First-principles data

Al2Te3 (Cc) by LDA → formation enthalpy -0.40 eV atom⁻¹ [lab value: Al2Te3 (phase not stated): formation enthalpy = -78 kcal/mol, or -0.676 eV/atom (298 K, combustion microbomb calorimetry)]
Pd2CuSn2 (P-3m1), on the lattice of Pd2AgSn2 by PBEsol → lowest zone-center optical phonon frequency (negative if imaginary) 67.51 cm⁻¹
wurtzite AlAs (P63mc) by PBEsol → mean atomic volume 22.9 Å³ per atom [lab value: AlAs (F-43m): volume = 22.67 Å³/atom (diffraction)]
ZrWSe2Te2 (P3m1) by r2SCAN+rVV10+SOC → density of states N(E) averaged over approximately EF ± 0.2 eV 0.308 states/eV per atom
HfVSi2C4 (P3m1) by SevenNet-0 (machine-learned potential) → formation enthalpy -0.16 eV atom⁻¹
ordered In0.6Al0.4Sb0.4As0.6 (R3m), +1% uniaxial strain along [1-100] by r2SCAN → mean atomic volume 28.9 Å³ per atom
TaWMo2P4 (Pmm2) by r2SCAN → lattice parameter a 3.251 Å, lattice parameter b 6.439 Å, cell parameter along the c axis 5.641 Å, ρ_calc 9.570 g/cc, nearest-neighbor distance averaged over all atoms 2.463 Å
Ba2GaSbO6 (Fm-3m) by HSE06 (remark: without LO-TO splitting) → highest-frequency Γ mode without LO–TO splitting 743 cm⁻¹
Ta5Mo3 (Pmm2) by r2SCAN+SOC → mean atomic volume 17.0 Å³ per atom
Sr2BiI (R-3m) by evGW0@r2SCAN → computed direct band gap 1.948 eV
ordered In0.4Al0.6As0.6Sb0.4 (Imm2) by mBEEF (remark: doubtful: it includes the strain energy of another functional's geometry) → formation enthalpy -0.38 eV atom⁻¹
InGa3Al2Sb6 (Cm) by r2SCAN → mh* (harmonic average over directions) 0.096 mₑ, ω_max(Γ) of the simulation cell 317.6 cm⁻¹, ΔH_mix relative to Ga2AlSb3 (Cm) and In2AlSb3 (Cm) 6.686 meV per atom
SiSSe (C2/m), at 1 GPa by r2SCAN+D3(BJ) → mean atomic volume 24.6 Å³ per atom
Ag2Ni3Zn (P4/mmm) by PET-OMat-S (machine-learned potential) (remark: without LO-TO splitting) → highest-frequency Γ mode without LO–TO splitting 242 cm⁻¹
Mg2Cu3Si (R-3m) by r2SCAN → formation enthalpy -0.22 eV atom⁻¹
Mg2PtPd (P4/mmm) by HSE12s → computed energy gap 0.00 eV
Cu2Sb-type MnAlGe (P4/nmm) by PBEsol+DMFT → long-time d-shell moment in the paramagnet (maximum over sites) 2.123 μ_B, largest unscreened (instantaneous) d-shell local moment 2.692 μ_B
Zr2MoAu (Fm-3m) by r2SCAN → EPC constant λ 0.420, electron MFP at 300 K 5.110 nm
Ca3TaN3 (Cmcm) by r2SCAN → computed direct band gap 1.000 eV
K2AuBr4 (P4/mmm) by r2SCAN+SOC (remark: doubtful: a missing or small moment may come from starting with too little spin, or none) → density of states N(E) averaged over approximately EF ± 0.4 eV 0.309 states/eV per atom
CaZn2GaSi (I4mm) by PBEsol → lowest zone-center optical phonon frequency (negative if imaginary) 82.03 cm⁻¹
orthorhombic cadmium diphosphide by PET-OMat-S+D3(BJ) (machine-learned potential) → mean atomic volume 23.0 Å³ per atom [lab value: volume = 23.07 Å³/atom (diffraction)]
AgTlSnCl6 (P312) by LDA → computed energy gap 1.52 eV
Ti3MoAl2 (P-3m1) by LDA (VWN) → density of states N(E) averaged over approximately EF ± 0.2 eV 0.471 states/eV per atom